{"formula": "Al6 Fe5", "sg": "Immm, #71", "xc": "DFT (r2SCAN)", "remark": "metallic, and in good metals electrons carry most of the heat", "bulk over shear modulus": 1.63, "longitudinal sound speed [km/s]": 6.84, "transverse sound speed [km/s]": 3.98, "mean sound speed [km/s]": 4.41, "Debye temperature [K]": 555, "minimum lattice thermal conductivity [W/(m K)]": 1.5}
{"formula": "Ba1 F6 Mg1", "sg": "C2/m, #12", "xc": "DFT (r2SCAN)", "bulk over shear modulus": 2.79, "longitudinal sound speed [km/s]": 4.58, "transverse sound speed [km/s]": 2.26, "mean sound speed [km/s]": 2.53, "Debye temperature [K]": 309, "minimum lattice thermal conductivity [W/(m K)]": 0.85}
{"formula": "As1 Rh1 Se1", "sg": "P213, #198", "xc": "DFT (r2SCAN)", "bulk over shear modulus": 1.55, "longitudinal sound speed [km/s]": 5.76, "transverse sound speed [km/s]": 3.39, "mean sound speed [km/s]": 3.76, "Debye temperature [K]": 429, "minimum lattice thermal conductivity [W/(m K)]": 1.0}
{"formula": "Al1 C2 Ti4", "sg": "Cmcm, #63", "xc": "DFT (r2SCAN)", "remark": "metallic, and in good metals electrons carry most of the heat", "bulk over shear modulus": 1.46, "longitudinal sound speed [km/s]": 8.62, "transverse sound speed [km/s]": 5.16, "mean sound speed [km/s]": 5.71, "Debye temperature [K]": 719, "minimum lattice thermal conductivity [W/(m K)]": 1.9}
{"formula": "Ba1 Ca2 Rh1", "sg": "Cmcm, #63", "xc": "DFT (r2SCAN)", "remark": "metallic, and in good metals electrons carry most of the heat", "bulk over shear modulus": 1.76, "longitudinal sound speed [km/s]": 3.11, "transverse sound speed [km/s]": 1.77, "mean sound speed [km/s]": 1.97, "Debye temperature [K]": 180, "minimum lattice thermal conductivity [W/(m K)]": 0.35}
{"formula": "Y3 Zr4", "sg": "P63/m, #176", "xc": "DFT (r2SCAN)", "remark": "metallic, and in good metals electrons carry most of the heat", "bulk over shear modulus": 2.32, "longitudinal sound speed [km/s]": 4.27, "transverse sound speed [km/s]": 2.24, "mean sound speed [km/s]": 2.50, "Debye temperature [K]": 248, "minimum lattice thermal conductivity [W/(m K)]": 0.54}
{"formula": "C26H24CoN2O12", "sg": "P-1, #2", "xc": "r2SCAN+rVV10", "bulk over shear modulus": 2.65, "longitudinal sound speed [km/s]": 4.45, "transverse sound speed [km/s]": 2.23, "mean sound speed [km/s]": 2.50, "Debye temperature [K]": 351, "minimum lattice thermal conductivity [W/(m K)]": 1.1}
{"formula": "Ni1 Si2 Y1", "sg": "Cmcm, #63", "xc": "DFT (r2SCAN)", "remark": "metallic, and in good metals electrons carry most of the heat", "bulk over shear modulus": 1.80, "longitudinal sound speed [km/s]": 6.60, "transverse sound speed [km/s]": 3.73, "mean sound speed [km/s]": 4.15, "Debye temperature [K]": 489, "minimum lattice thermal conductivity [W/(m K)]": 1.2}
{"formula": "Au3 Ca2 Ga6", "sg": "P-62m, #189", "xc": "DFT (r2SCAN)", "remark": "metallic, and in good metals electrons carry most of the heat", "bulk over shear modulus": 2.60, "longitudinal sound speed [km/s]": 3.72, "transverse sound speed [km/s]": 1.88, "mean sound speed [km/s]": 2.11, "Debye temperature [K]": 230, "minimum lattice thermal conductivity [W/(m K)]": 0.56}
{"formula": "La2Mg4IrCu", "sg": "Amm2", "xc": "DFT (r2SCAN)", "remark": "metallic, and in good metals electrons carry most of the heat", "bulk over shear modulus": 2.38, "longitudinal sound speed [km/s]": 3.98, "transverse sound speed [km/s]": 2.06, "mean sound speed [km/s]": 2.31, "Debye temperature [K]": 242, "minimum lattice thermal conductivity [W/(m K)]": 0.56}
{"formula": "6H-perovskite NaBa3Ir2O9", "xc": "DFT (r2SCAN)", "bulk over shear modulus": 2.71, "longitudinal sound speed [km/s]": 4.29, "transverse sound speed [km/s]": 2.13, "mean sound speed [km/s]": 2.40, "Debye temperature [K]": 293, "minimum lattice thermal conductivity [W/(m K)]": 0.80}
{"formula": "Al1 Bi2 Ti6", "sg": "P-62m, #189", "xc": "DFT (r2SCAN)", "remark": "metallic, and in good metals electrons carry most of the heat", "bulk over shear modulus": 1.92, "longitudinal sound speed [km/s]": 5.03, "transverse sound speed [km/s]": 2.79, "mean sound speed [km/s]": 3.11, "Debye temperature [K]": 346, "minimum lattice thermal conductivity [W/(m K)]": 0.82}
{"formula": "Au1 Cu4 Pd4", "sg": "I4/mmm, #139", "xc": "DFT (r2SCAN)", "remark": "metallic, and in good metals electrons carry most of the heat", "bulk over shear modulus": 3.36, "longitudinal sound speed [km/s]": 4.51, "transverse sound speed [km/s]": 2.08, "mean sound speed [km/s]": 2.35, "Debye temperature [K]": 291, "minimum lattice thermal conductivity [W/(m K)]": 0.84}
{"formula": "Ba4 Ca1 Cu3 O9", "sg": "Pm-3n, #223", "xc": "DFT (r2SCAN)", "remark": "metallic, and in good metals electrons carry most of the heat", "bulk over shear modulus": 2.03, "longitudinal sound speed [km/s]": 5.44, "transverse sound speed [km/s]": 2.96, "mean sound speed [km/s]": 3.30, "Debye temperature [K]": 396, "minimum lattice thermal conductivity [W/(m K)]": 1.0}
{"formula": "Cr5 Mo1", "sg": "Cmmm, #65", "xc": "DFT (r2SCAN)", "remark": "metallic, and in good metals electrons carry most of the heat", "bulk over shear modulus": 1.08, "longitudinal sound speed [km/s]": 6.19, "transverse sound speed [km/s]": 3.98, "mean sound speed [km/s]": 4.37, "Debye temperature [K]": 549, "minimum lattice thermal conductivity [W/(m K)]": 1.4}
{"formula": "Ba1 Co1 P1", "sg": "Cmce, #64", "xc": "DFT (r2SCAN)", "remark": "metallic, and in good metals electrons carry most of the heat", "bulk over shear modulus": 1.93, "longitudinal sound speed [km/s]": 4.51, "transverse sound speed [km/s]": 2.50, "mean sound speed [km/s]": 2.78, "Debye temperature [K]": 293, "minimum lattice thermal conductivity [W/(m K)]": 0.66}
{"formula": "hexagonal Pr(OH)3", "xc": "DFT (r2SCAN)", "bulk over shear modulus": 2.79, "longitudinal sound speed [km/s]": 4.70, "transverse sound speed [km/s]": 2.31, "mean sound speed [km/s]": 2.60, "Debye temperature [K]": 361, "minimum lattice thermal conductivity [W/(m K)]": 1.1}
{"formula": "Rh4Zn3Al", "sg": "P4/mmm", "xc": "DFT (r2SCAN)", "remark": "metallic, and in good metals electrons carry most of the heat", "bulk over shear modulus": 2.10, "longitudinal sound speed [km/s]": 5.76, "transverse sound speed [km/s]": 3.10, "mean sound speed [km/s]": 3.47, "Debye temperature [K]": 436, "minimum lattice thermal conductivity [W/(m K)]": 1.2}
{"formula": "Sc4Zn2InGa", "sg": "R-3m", "xc": "DFT (r2SCAN)", "remark": "metallic, and in good metals electrons carry most of the heat", "bulk over shear modulus": 1.77, "longitudinal sound speed [km/s]": 5.19, "transverse sound speed [km/s]": 2.94, "mean sound speed [km/s]": 3.27, "Debye temperature [K]": 363, "minimum lattice thermal conductivity [W/(m K)]": 0.85}
{"formula": "Ag3 Sb4 Sc3", "sg": "I-43d, #220", "xc": "DFT (r2SCAN)", "bulk over shear modulus": 2.79, "longitudinal sound speed [km/s]": 4.04, "transverse sound speed [km/s]": 1.99, "mean sound speed [km/s]": 2.23, "Debye temperature [K]": 235, "minimum lattice thermal conductivity [W/(m K)]": 0.56}
{"formula": "Zr4AlGeC2", "sg": "P-6m2", "xc": "DFT (r2SCAN)", "remark": "metallic, and in good metals electrons carry most of the heat", "bulk over shear modulus": 1.45, "longitudinal sound speed [km/s]": 6.72, "transverse sound speed [km/s]": 4.03, "mean sound speed [km/s]": 4.45, "Debye temperature [K]": 516, "minimum lattice thermal conductivity [W/(m K)]": 1.2}
{"formula": "Ge1 Pt1 Zr1", "sg": "Pnma, #62", "xc": "DFT (r2SCAN)", "remark": "metallic, and in good metals electrons carry most of the heat", "bulk over shear modulus": 2.06, "longitudinal sound speed [km/s]": 5.09, "transverse sound speed [km/s]": 2.76, "mean sound speed [km/s]": 3.08, "Debye temperature [K]": 356, "minimum lattice thermal conductivity [W/(m K)]": 0.89}
{"formula": "Cu2 Ni1", "sg": "C2/m, #12", "xc": "DFT (r2SCAN)", "remark": "metallic, and in good metals electrons carry most of the heat", "bulk over shear modulus": 2.77, "longitudinal sound speed [km/s]": 5.38, "transverse sound speed [km/s]": 2.66, "mean sound speed [km/s]": 2.98, "Debye temperature [K]": 398, "minimum lattice thermal conductivity [W/(m K)]": 1.2}
{"formula": "perovskite Ti3AlC", "xc": "DFT (r2SCAN)", "remark": "metallic, and in good metals electrons carry most of the heat", "bulk over shear modulus": 1.49, "longitudinal sound speed [km/s]": 8.57, "transverse sound speed [km/s]": 5.10, "mean sound speed [km/s]": 5.65, "Debye temperature [K]": 690, "minimum lattice thermal conductivity [W/(m K)]": 1.8}
{"formula": "C15 HfZn2", "sg": "Fd-3m", "xc": "DFT (r2SCAN)", "remark": "metallic, and in good metals electrons carry most of the heat", "bulk over shear modulus": 1.59, "longitudinal sound speed [km/s]": 4.60, "transverse sound speed [km/s]": 2.69, "mean sound speed [km/s]": 2.98, "Debye temperature [K]": 352, "minimum lattice thermal conductivity [W/(m K)]": 0.87, "experiment": "Debye temperature = 289 K (calorimetric, low-temperature thermal measurement)"}
{"formula": "Ga3 Pd1 Sc1", "sg": "Pm-3m, #221", "xc": "DFT (r2SCAN)", "remark": "metallic, and in good metals electrons carry most of the heat", "bulk over shear modulus": 2.22, "longitudinal sound speed [km/s]": 4.93, "transverse sound speed [km/s]": 2.62, "mean sound speed [km/s]": 2.92, "Debye temperature [K]": 342, "minimum lattice thermal conductivity [W/(m K)]": 0.87}
{"formula": "As1 F3 O4 Sn3", "sg": "R3, #146", "xc": "DFT (r2SCAN)", "bulk over shear modulus": 1.29, "longitudinal sound speed [km/s]": 2.61, "transverse sound speed [km/s]": 1.61, "mean sound speed [km/s]": 1.78, "Debye temperature [K]": 200, "minimum lattice thermal conductivity [W/(m K)]": 0.47}
{"formula": "Cu2 Ga1 In1 Te4", "sg": "I-4, #82", "xc": "r2SCAN+rVV10", "bulk over shear modulus": 2.24, "longitudinal sound speed [km/s]": 3.81, "transverse sound speed [km/s]": 2.01, "mean sound speed [km/s]": 2.25, "Debye temperature [K]": 220, "minimum lattice thermal conductivity [W/(m K)]": 0.47}
{"formula": "Ag1 Ba6 Rh1", "sg": "R-3, #148", "xc": "DFT (r2SCAN)", "remark": "metallic, and in good metals electrons carry most of the heat", "bulk over shear modulus": 2.08, "longitudinal sound speed [km/s]": 2.19, "transverse sound speed [km/s]": 1.18, "mean sound speed [km/s]": 1.32, "Debye temperature [K]": 105, "minimum lattice thermal conductivity [W/(m K)]": 0.18}
{"formula": "Al1 B3 O7 Sr1", "sg": "Cmme, #67", "xc": "DFT (r2SCAN)", "bulk over shear modulus": 1.46, "longitudinal sound speed [km/s]": 9.65, "transverse sound speed [km/s]": 5.78, "mean sound speed [km/s]": 6.39, "Debye temperature [K]": 921, "minimum lattice thermal conductivity [W/(m K)]": 2.8}
{"formula": "Zr3BBi", "sg": "Cmcm", "xc": "DFT (r2SCAN)", "remark": "metallic, and in good metals electrons carry most of the heat", "bulk over shear modulus": 1.62, "longitudinal sound speed [km/s]": 5.16, "transverse sound speed [km/s]": 3.00, "mean sound speed [km/s]": 3.33, "Debye temperature [K]": 364, "minimum lattice thermal conductivity [W/(m K)]": 0.84}
{"formula": "Fe13Co3", "sg": "P4/mmm", "xc": "DFT (r2SCAN)", "remark": "metallic, and in good metals electrons carry most of the heat", "bulk over shear modulus": 2.14, "longitudinal sound speed [km/s]": 6.18, "transverse sound speed [km/s]": 3.32, "mean sound speed [km/s]": 3.70, "Debye temperature [K]": 489, "minimum lattice thermal conductivity [W/(m K)]": 1.4}